According to DFT-PBEsol, a neutral O interstitial in ruthenium dioxide (#136) (24-atom cell) has a mean density of states in a window of roughly ±0.4 eV centred on E_F of 0.626 states/eV per atom.
According to DFT-PBEsol, a neutral vacancy on the C sublattice in calcite-type iron carbonate (30-atom cell) (remark: doubtful) has a mean density of states in a window of roughly ±0.4 eV centred on E_F of 0.516 states/eV per atom, a DOS spin polarization near E_F of -53.88 % and a maximum local spin moment of 3.386 μB.
According to PBE+D3(BJ), Bi3Se4 (#166) has a mean density of states in a window of roughly ±0.4 eV centred on E_F of 0.339 states/eV per atom.
At the DFT (r2SCAN) level, PdPtCu6 (Fm-3m) shows a mean density of states in a window of roughly ±0.4 eV centred on E_F of 0.357 states/eV per atom, a Voigt–Reuss–Hill shear modulus of 55.72 GPa, a Hill-averaged Young's modulus of 151.5 GPa and a highest Gamma-point phonon wavenumber of the calculated cell of 253.5 cm-1.
At the DFT (LDA) level, HfZrCo2Ni2Si4 (#12) shows a mean density of states in a window of roughly ±0.4 eV centred on E_F of 0.641 states/eV per atom.
At the r2SCAN+rVV10 level, TiMoN2 (#156) shows a mean density of states in a window of roughly ±0.4 eV centred on E_F of 0.491 states/eV per atom.
According to DFT-PBE, manganese diboride (#191) has a mean density of states in a window of roughly ±0.4 eV centred on E_F of 0.252 states/eV per atom and a maximum local spin moment of 2.254 μB. Experiment gives it an ordered moment of 2.6 μB (for Mn, by neutron diffraction).
At the r2SCAN+rVV10 level, Br substituting for S (site 1 of 4) in Mo3ReS8 (Pmm2) (6.25% Br) shows a mean density of states in a window of roughly ±0.4 eV centred on E_F of 0.337 states/eV per atom.
At the DFT (LDA) level, Ag3Sn (#187) shows a mean density of states in a window of roughly ±0.4 eV centred on E_F of 0.282 states/eV per atom.
At the DFT (LDA) level, NaAlSi (#129) (remark: doubtful: the average over energy may be far from the value at the Fermi level itself, and can even change the other way) shows a mean density of states in a window of roughly ±0.4 eV centred on E_F of 0.152 states/eV per atom.
According to DFT (LDA), Ge substituting for Si in NbSi2 (P3112) (1 in 18) has a mean density of states in a window of roughly ±0.4 eV centred on E_F of 0.328 states/eV per atom.
According to DFT-PBEsol, a neutral N interstitial in HfMoN2 (#187) (36-atom cell) has a mean density of states in a window of roughly ±0.4 eV centred on E_F of 0.442 states/eV per atom.